{"formula": "WPtPd", "sg": "Imm2", "xc": "rev-vdW-DF2", "density of states within about 0.2 eV of the Fermi energy [states/eV per atom]": 0.560, "Fermi velocity averaged over the Fermi surface [10⁵ m/s]": 5.163}
{"formula": "LiIn(110) surface", "sg": "Pm-3m", "case": "4.7 Å thick", "xc": "DFT (PBEsol)", "specific surface energy [J m-2]": 0.51}
{"formula": "CsCl-type RuSi", "sg": "Pm-3m", "xc": "DFT (PBE)", "lattice parameter a [Å]": 2.936, "volumetric mass density [g/cm³]": 8.478, "mean nearest-neighbour distance [Å]": 2.542, "shortest nearest-neighbor distance [Å]": 2.542, "observed": "a = 2.9 Å (α, CsCl type), density 8.5 g/cm³ (β, B2)"}
{"formula": "ordered HgSe0.75Te0.25", "sg": "P3m1", "case": "Ag atom occupying a Hg lattice site (AgHg) (site 1 of 4), on 1 of 16 sublattice sites", "xc": "DFT (r2SCAN)", "ΔE_sub [eV]": 0.38}
{"formula": "W2AlGaB2", "sg": "C2", "case": "Zn substituting for Al, 1 in 5", "xc": "DFT (PBE)", "density of states within about 0.4 eV of the Fermi energy [states/eV per atom]": 0.208}
{"formula": "HfS2", "case": "2D sheet", "xc": "DFT (PBE)", "VBM depth below vacuum [eV]": 6.31}
{"formula": "NiBr2", "sg": "R-3m", "xc": "DFT (LDA)", "V/N [Å^3/atom]": 21.3, "observed": "volume 24.21 Å³/atom (diffraction)"}
{"formula": "VMoN2", "sg": "P63/mmc", "case": "(10-10) surface, 7.3 Å film", "xc": "DFT (PBE)", "density of states within about 0.2 eV of the Fermi energy [states/eV per atom]": 0.498}
{"formula": "ordered Mg0.5Zn0.5O", "sg": "Cm", "case": "neutral vacant O site (VO) (site 3 of 6), periodic cell with 36 atoms", "xc": "DFT (PBEsol)", "average displacement of first-nearest-neighbor atoms away from the defect site [Å]": -0.164, "maximum displacement of a host atom from its unrelaxed position [Å]": 0.269}
{"formula": "tetragonal TiH2(101) surface", "case": "7.6 Å thick", "xc": "PET-MAD-S 1.6 (machine-learned potential)", "specific surface energy [J m-2]": 1.11}
{"formula": "Mg2SnZn3S3Se3", "sg": "P31m", "case": "As substituting for Se, 1 in 9", "xc": "hybrid DFT (HSE06)", "remark": "doubtful", "cell spin magnetic moment [μB]": 1}
{"formula": "Zr2FeB2", "sg": "P4/mbm", "case": "C atom occupying a B lattice site (CB), 25% C substitution", "xc": "PBE+D2", "density of states within about 0.4 eV of the Fermi energy [states/eV per atom]": 0.496, "near-EF spin polarization [%]": 30.90, "cell spin magnetic moment [μB]": 1.196, "largest local magnetic moment (spin contribution) [μB]": 0.848}
{"formula": "MgCdZn2O4(010) surface", "sg": "Amm2", "case": "12.0 Å thick", "xc": "revTPSS", "remark": "doubtful: it includes the strain energy of another functional's geometry", "specific surface energy [J m-2]": 2.32}
{"formula": "Sb", "case": "(0001) slab, thickness ~15 Å, Bi replacing the outermost Sb atoms", "xc": "DFT (PBEsol)", "workfunction [eV]": 3.72}
{"formula": "In2AlAs2Sb", "sg": "P3m1", "case": "(11-20) surface, 6.5 Å film", "xc": "DFT (r2SCAN)", "VBM depth below vacuum [eV]": 5.19}
{"formula": "diamond-cubic Ge", "sg": "Fd-3m", "case": "(311) surface, 3.5 Å film, hydrogen-capped", "xc": "DFT (PBEsol)", "VBM depth below vacuum [eV]": 5.42}
{"formula": "Bi2O2Se(100) surface", "sg": "I4/mmm", "case": "3.9 Å thick", "xc": "DFT (r2SCAN)", "EA [eV]": 3.27}
{"formula": "WTiN2", "sg": "P-3m1", "xc": "DFT (PBEsol)", "V/N [Å^3/atom]": 9.7}
{"formula": "Re2WO9", "sg": "P-3m1", "xc": "MACE-MPA-0 (machine-learned potential)", "transverse wave speed cT in a polycrystalline solid [km/s]": 4.046, "θD from the mean sound velocity [K]": 558.3}
{"formula": "ordered Ge0.5Si0.5O2", "sg": "P21", "xc": "DFT (PBEsol)", "V/N [Å^3/atom]": 15.6}
{"formula": "Ti8C5", "sg": "R-3m", "xc": "DFT (PBEsol)", "density of states within about 0.4 eV of the Fermi energy [states/eV per atom]": 0.507}
{"formula": "InGa2Al2AsSb4", "sg": "C2", "xc": "PBE0@PBE", "calculated band gap Eg [eV]": 1.50}
{"formula": "Heusler MnNi2Ge(110) surface", "sg": "Fm-3m", "case": "8.2 Å thick", "xc": "DFT (PBE)", "magnetic moment [μB/atom]": 1.09}
{"formula": "Ta3GeSi5(001) surface", "sg": "C2", "case": "6.6 Å thick", "xc": "DFT (PBE)", "mean nearest-neighbour distance [Å]": 2.627, "height difference between the highest and lowest nuclei in the film [Å]": 4.704, "shortest nearest-neighbor distance [Å]": 2.568}